Calculated properties

compound	symmetry	system	functional	remark	result	experiment
Pb2ZrTiO6	I4mm	-	PBEsol	-	E_form -2.45 eV/atom	-
PdNi	Pmmn	-	PBEsol	-	unit-cell edge length a 2.652 Å; unit-cell edge length b 3.591 Å; lattice constant c 5.307 Å; density 10.85 g/cm3; average nearest-neighbour interatomic distance 2.509 Å	-
HfZr3Nb2N6	P3m1	-	r²SCAN	-	cell volume per atom 11.5 Å^3/atom	-
TaMo2	Fmmm	+0.75% biaxial strain in the (001) plane	EAM (force field)	-	total energy per atom referenced to zero strain 2.219 meV per atom; mean in-plane stress (negative in compression) 2.869 GPa	-
ordered MoSe₁.₅Te₀.₅	-	free-standing 2D crystal	PBEsol	-	calculated energy gap 1.32 eV	-
ordered Mg₀.₅Zn₀.₅O	R3̄m	uniaxial strain ∥ [112̄0]: +3%	PBEsol	-	wavenumber of the lowest-lying optical phonon at the Brillouin zone centre (negative if imaginary) 101.5 cm-1; one-third of the trace of the high-frequency dielectric tensor 4.148; zero-frequency electronic refractive index (directional average) 2.037	-
C15 LuRh₂	Fd3̄m	-	PET-OMat-S (machine-learned potential)	-	cell volume per atom 17.3 Å^3/atom	volume 16.99 Å³/atom (diffraction)
ordered Ge₀.₃₇₅Si₀.₆₂₅	Cm	-1.5% (100) biaxial strain	PBEsol	-	cell volume per atom 21.6 Å^3/atom	-
CdFe₂O₄	I4₁/amd	under +3% shear between [110] and [001]	PBEsol	-	maximum spin magnetic moment on a single atom 3.656 μ_B; total energy per atom referenced to zero strain 1.869 meV per atom; τ_shear 1.737 GPa	-
Zr₂CN	P4/mmm	-	r²SCAN	-	cell volume per atom 12.6 Å^3/atom	-
Ni₆Ge₂P	P6̄2m	-	PBEsol	-	cell volume per atom 11.4 Å^3/atom	-
CdBi2	I4122	-	PET-OMAD-S (machine-learned potential)	-	E_form 0.11 eV/atom	-
corundum-type In₂O₃	-	-	PBE0@PBE	-	calculated direct gap Eg,dir 3.435 eV	In2O3 (Ia-3): band gap 2.7 eV
Ag₃AsSe₃	R3c	P = 3 GPa	r²SCAN	-	unit-cell edge length a 11.22 Å; lattice constant c 8.454 Å; density 6.868 g/cm3; average nearest-neighbour interatomic distance 2.476 Å; minimum first-shell distance around Ag 2.544 Å; maximum first-shell Ag–neighbour separation r_max 2.814 Å	Ag3AsSe3 (R3c) at ambient pressure: a = 11.299, c = 8.759 Å (diffraction)
Hf₂SnS₅Se	-	free-standing 2D crystal	PBE	-	directional harmonic mean hole mass ⟨1/mh*⟩⁻¹ 0.290 m₀	-
FeI₃O₉	P6₃	-	PBEsol+U	not the ground state	maximum spin magnetic moment on a single atom 4.252 μ_B	ordered moment 4.08 μB (for Fe, 1.6 K, neutron powder diffraction)
Sc3AlO6	R3	-	SevenNet-0 (machine-learned potential)	-	bulk modulus 181 GPa	-
Ti₂PtNiSi₂	Pmn2₁	-0.75% (010) biaxial strain	SevenNet-l3i5 (machine-learned potential)	-	cell volume per atom 14.1 Å^3/atom	-
Ba3ZrTi2O9	Amm2	-	r²SCAN	-	unit-cell edge length a 4.081 Å; unit-cell edge length b 5.746 Å; lattice constant c 17.25 Å; density 6.101 g/cm3; average nearest-neighbour interatomic distance 2.142 Å; minimum first-shell distance around Ti 1.898 Å	-
Y₄Cr₃O₁₂	R3̄	-	PBE+U	-	cell volume per atom 11.2 Å^3/atom	-
ordered Ga₀.₅Al₀.₅BN₂	Cm	-	MACE-MPA-0 (machine-learned potential)	-	Debye temperature derived from elastic moduli 895.6 K	-
Ga₃Al₃As₅Sb	P3m1	+1.5% (101̄0) biaxial strain	SevenNet-l3i5 (machine-learned potential)	-	cell volume per atom 25.3 Å^3/atom	-
Ba2SnTiO6	P4/mmm	at 2 GPa	r²SCAN	doubtful	directional harmonic mean hole mass ⟨1/mh*⟩⁻¹ 1.453 m₀	-
cubic SrTiO₃	Pm3̄m	uniaxial strain ∥ [110]: -1%	rigid-ion Morse (force field)	-	total energy per atom referenced to zero strain 0.979 meV per atom; uniaxial stress (+ tensile, − compressive) -2.616 GPa	-
TiPtS2Se2	P3m1	-	r²SCAN	-	density of states within about 0.4 eV of the Fermi energy 0.215 states/eV per atom	-
ordered Ge₀.₄Si₀.₆	R3m	-1.2% (0001) biaxial strain	GFN1-xTB (tight binding)	-	total energy per atom referenced to zero strain 3.394 meV per atom; mean in-plane stress (negative in compression) -2.050 GPa	-
FeTaO₄	Cmm2	-	LAK	not the ground state; doubtful: it includes the strain energy of another functional's geometry	energy difference ΔE with respect to the P21/c phase -14.58 meV per atom	-
Ruddlesden–Popper Li₂SrNb₂O₇	I4/mmm	+1% (001) biaxial strain	PBE	-	unit-cell edge length a 4.019 Å; lattice constant c 18.11 Å; density 4.533 g/cm3; average nearest-neighbour interatomic distance 2.051 Å; minimum first-shell distance around Nb 1.875 Å; maximum first-shell Nb–neighbour separation r_max 2.092 Å	unstrained Li2SrNb2O7 (I4/mmm): a = 3.958, c = 18.011 Å (diffraction)
ordered Bi₂Se₁.₅Te₁.₅	Pm	+1.5% (001) biaxial strain	PBE+D3	doubtful: the k-points may have missed a band edge, or a crossing of bands	directional harmonic mean hole mass ⟨1/mh*⟩⁻¹ 0.957 m₀	-
ordered AlTe₀.₅Se₀.₅	-	free-standing 2D crystal	r2SCAN+D3(BJ)	doubtful	E_vac − E_CBM 3.63 eV	-
PbZnTe₂	P6₃mc	-	PBE	-	cell volume per atom 37.9 Å^3/atom	-
Ag₂In	P6₃/mmc	P = 10 GPa	PBE	-	cell volume per atom 17.8 Å^3/atom	-